DFT results

Formula & Symmetry & System & Functional & Remark & Result & observed \\
\hline
ZrTiO4 (zirconium titanate) & P-4m2 & - & r2SCANh & - & calculated band-gap energy 3.60 eV & ZrTiO4 (alloy, Pbcn): band gap 3.65 eV (diffuse reflectance at room temperature) \\
Ru3Rh & Pm-3m & under biaxial strain of +3% in the (110) plane, other dimensions fixed & PBEsol+SOC & - & calculated band-gap energy 0.00 eV & - \\
WMo3S8 & Pmm2 & - & DFT (LDA) & doubtful: it includes the strain energy of another functional's geometry & heat of formation -1.07 eV/atom & - \\
ZrVS4 & P-6m2 & under biaxial strain of +0.5% in the (0001) plane & PBE+D3(BJ) & - & out-of-plane strain normal to (0001) -0.232 % & - \\
ScLuAl2Se6 & P2_1/c & - & DFT-PBEsol & - & reciprocal of the direction-averaged inverse hole effective mass 0.314 mₑ & - \\
FeCoGa2 & P4/mmm & in the FePtGa2 lattice & DFT-PBE & doubtful & calculated band-gap energy 0.00 eV & - \\
RuCuAl2 & Amm2 & - & PET-OMat-S (machine-learned potential) & - & bulk elastic modulus 152 GPa & - \\
In2GaP3 & Imm2 & +1.6% uniaxial strain along [010], other dimensions held & DFT-PBEsol & - & lowest zone-center optical phonon frequency (negative if imaginary) 66.82 cm-1 & - \\
YScO3 (yttrium orthoscandate) & P3m1 & - & DFT-PBE & doubtful: the cell is unstable against strain in DFT & C11 241.0 GPa; C12 146.2 GPa; C13 89.94 GPa; C33 153.4 GPa; C44 70.81 GPa & - \\
ZrTiN2 & R-3m & under biaxial strain of +1.6% in the (0001) plane, other dimensions fixed & PET-MAD-S 1.6 (machine-learned potential) & - & energy difference ΔE with respect to the unstrained lattice 8.775 meV atom⁻¹; average in-plane stress (tensile positive) 7.841 GPa & - \\
PbTiSb2 & R3m & -3.6% uniaxial deformation along [0001] & vdW-DF-cx & - & calculated band-gap energy 0.00 eV & - \\
KCo2In9 & P6/mmm & P = 2 GPa & DFT-PBE & - & relative change in volume ΔV/V0 -3.730 % & - \\
Sr2LaRuO6 & R-3 & under biaxial strain of -1.5% in the (11-20) plane & vdW-DF & doubtful & CBM effective mass 0.81 mₑ & - \\
Ga2NP & P-3m1 & P = 3 GPa & rVV10 & - & V/N 17.0 Å³/atom & - \\
hexagonal diamond elemental tin & - & - & GFN1-xTB (tight binding) & - & polycrystalline shear modulus in the Voigt-Reuss-Hill approximation 20.96 GPa; aggregate Young's modulus Y (VRH) 56.10 GPa; C11 88.94 GPa; C12 47.49 GPa; C13 37.66 GPa; C33 97.00 GPa & Sn (β, I41/amd): shear modulus 18.4 GPa (293 K), Young's modulus 49.9 GPa (293 K) \\
WMo3S3Se5 & P3m1 & under biaxial strain of +3% in the (0001) plane & HSE06@PBE & - & calculated minimum direct energy gap 1.365 eV & - \\
CdZnTe2 & P3m1 & - & DFT-HSE06 & - & calculated band-gap energy 1.70 eV & - \\
ScGa3O6 & Cm & +2% biaxial strain in the (001) plane & GFN1-xTB (tight binding) & - & energy difference ΔE with respect to the unstrained lattice 6.091 meV atom⁻¹; average in-plane stress (tensile positive) 4.614 GPa & - \\
Hg4S3Te & P-4m2 & P-4m2 order & DFT-PBEsol & - & a-axis length 4.289 Å; c 12.01 Å; theoretical density 7.710 g cm⁻³; avg. NN distance rNN 2.594 Å & - \\
YCuSe2 & P2_1/c & under biaxial strain of +1.5% in the (100) plane & DFT-PBEsol & - & CBM effective mass 0.20 mₑ & - \\
Ba2MgCl6 & P-3m1 & - & AM05 & - & calculated minimum direct energy gap 4.293 eV & - \\
2H-tungsten(IV) selenide & P6_3/mmc & under biaxial strain of +3.6% in the (0001) plane & r2SCAN+rVV10 & - & energy difference ΔE with respect to the unstrained lattice 36.75 meV atom⁻¹; average in-plane stress (tensile positive) 7.569 GPa & - \\
Mg4Te3Se & P-43m & - & PET-OMAD-S (machine-learned potential) & - & heat of formation -0.91 eV/atom & - \\
AlVTe4 & - & 2D sheet, biaxial strain ε∥ = +1.6% & DFT-HSE06 & - & calculated band-gap energy 0.00 eV & - \\
4H-zinc monosulfide & - & - & DFT-PBE & - & a-axis length 3.848 Å; c 12.60 Å; theoretical density 4.006 g cm⁻³; avg. NN distance rNN 2.358 Å; minimum first-shell coordination distance d_min of Zn 2.357 Å; first-shell Zn bond distance (max.) 2.362 Å & a = 3.81, c = 12.45 Å (4H); ZnS (α, hexagonal, P63mc): density 3.98 g/cm³ \\
Pb2TiSnO6 & Pmm2 & under biaxial strain of +1.2% in the (001) plane & DFT-PBEsol & - & V/N 13.3 Å³/atom & - \\
HfZr4O10 & I4/m & +0.5% biaxial strain in the (100) plane & SevenNet-l3i5 (machine-learned potential) & - & V/N 11.4 Å³/atom & - \\
MgZnO2 & P3m1 & - & r2SCAN+rVV10 & - & calculated band-gap energy 2.05 eV & MgZnO2 (alloy, P63mc): band gap 4.5 eV (film) \\
Ge3Si2C & I-4m2 & - & DFT-r2SCAN & - & lowest zone-center optical phonon frequency (negative if imaginary) 100.5 cm-1 & - \\
anatase titanium(IV) oxide & - & under biaxial strain of +0.5% in the (110) plane & DFT-PBEsol & - & V/N 11.4 Å³/atom & unstrained TiO2 (I41/amd): volume 11.36 Å³/atom (diffraction) \\
α-caesium chloride & - & under biaxial strain of +1.5% in the (001) plane, other dimensions fixed & PBE0 & - & calculated minimum direct energy gap 6.911 eV & unstrained CsCl (Pm-3m): band gap 8.3 eV \\
CdZn3O4 & Cm & - & PBE+D3(BJ) & - & reciprocal of the direction-averaged inverse hole effective mass 0.312 mₑ & - \\